Computed values

## tetragonal AuBr3Cs perovskite (I4/mmm)
r²SCAN-L results
volume per atom: 35.0 Å³/atom

## Er (P63/mmc)
revPBE+D3 results
volume per atom: 29.7 Å³/atom
measured: volume = 30.64 Å³/atom (diffraction)

## B1 sodium iodide
HSE06+D3 results
volume per atom: 31.0 Å³/atom
measured: volume = 33.90 Å³/atom (diffraction)

## ReCl3 (R-3m)
DFT (r2SCAN) results
volume per atom: 27.7 Å³/atom
measured: volume = 26.13 Å³/atom (diffraction)

## L12 Cu3Pt
optB88-vdW results
volume per atom: 13.0 Å³/atom

## NbF5 (niobium pentafluoride) (C2/m)
r²SCAN0 results
volume per atom: 14.4 Å³/atom
measured: volume = 14.72 Å³/atom (diffraction)

## Ge3V5 (I4/mcm)
LAK results
volume per atom: 14.7 Å³/atom
measured: Ge3V5 (P63/mcm): volume = 14.23 Å³/atom (diffraction)

## α-quartz germanium dioxide
hybrid DFT (HSE06) results
volume per atom: 14.1 Å³/atom
measured: volume = 13.54 Å³/atom (298 K, diffraction)

## pyrite-type ruthenium dioxide
hybrid DFT (HSE06) results
volume per atom: 9.5 Å³/atom
measured: RuO2 (P42/mnm): volume = 10.46 Å³/atom (diffraction)

## NaCl-type ytterbium phosphide
PBE+D3 results
volume per atom: 21.1 Å³/atom
measured: volume = 21.39 Å³/atom (diffraction)

## CdCl2-type nickel iodide
r²SCANh results
volume per atom: 31.5 Å³/atom

## NdFeO3 (neodymium orthoferrite) (Pnma)
r²SCAN+D4 results
volume per atom: 11.8 Å³/atom
measured: volume = 11.82 Å³/atom (293 K, diffraction)

## rock-salt zirconium nitride
PBE0 results
volume per atom: 11.9 Å³/atom
measured: volume = 11.99 Å³/atom (diffraction)

## Cd2EuP2 (P-3m1)
DFT (PBEsol) results
volume per atom: 22.0 Å³/atom

## Fe2P-type GePt2
revPBE+D3 results
volume per atom: 15.0 Å³/atom

## Heusler GeMnRh2 (Fm-3m)
r²SCAN0 results
volume per atom: 13.6 Å³/atom

## PbVO3Cl (Pnma)
hybrid DFT (HSE06) results
volume per atom: 17.2 Å³/atom

## dioptase (CuSiO3·H2O)
r²SCAN+rVV10 results
volume per atom: 9.8 Å³/atom
measured: volume = 9.92 Å³/atom (diffraction)

## Li2WO4 (lithium tungstate) (R-3)
revPBE results
volume per atom: 14.8 Å³/atom
measured: volume = 13.61 Å³/atom (diffraction)

## delta-hafnium nitride
DFT (r2SCAN) results
volume per atom: 11.5 Å³/atom
measured: volume = 11.53 Å³/atom (diffraction)

## B2CeCo3 (P6/mmm)
DFT (PBEsol) results
volume per atom: 10.7 Å³/atom
measured: volume = 11.23 Å³/atom (diffraction)

## B2 YAu (Pm-3m)
MS2 results
volume per atom: 22.8 Å³/atom
measured: volume = 22.54 Å³/atom (diffraction)

## orthorhombic lanthanum ferrite
DFT (r2SCAN) results
volume per atom: 12.3 Å³/atom
measured: volume = 12.14 Å³/atom (275 K, diffraction)

## RhAs3 (rhodium triarsenide) (Im-3)
SCAN results
volume per atom: 18.9 Å³/atom
measured: volume = 18.86 Å³/atom (diffraction)

## ClNa3O4W (P4/nmm)
PBE+U results
volume per atom: 17.4 Å³/atom
measured: volume = 16.83 Å³/atom (293 K, diffraction)

## A15 IrV3 (Pm-3n)
LAK results
volume per atom: 13.8 Å³/atom
measured: volume = 13.70 Å³/atom (diffraction)

## Cs2CuCl4 (cesium tetrachlorocuprate) (Pnma)
revPBE results
volume per atom: 39.3 Å³/atom
measured: volume = 32.88 Å³/atom (diffraction)

## wurtzite cadmium sulfide
SCAN results
volume per atom: 25.1 Å³/atom
measured: volume = 25.12 Å³/atom (diffraction)

## AgBiP2Se6 (R-3)
DFT-LDA results
volume per atom: 23.8 Å³/atom
measured: volume = 25.30 Å³/atom (293 K, diffraction)

## Cu4O3 (I4_1/amd)
DFT-LDA results
volume per atom: 11.3 Å³/atom
measured: volume = 12.09 Å³/atom (diffraction)

## spinel silver tungstate
AM05 results
volume per atom: 14.5 Å³/atom

## BaMn2As2 (I4/mmm)
optB88-vdW results
volume per atom: 22.2 Å³/atom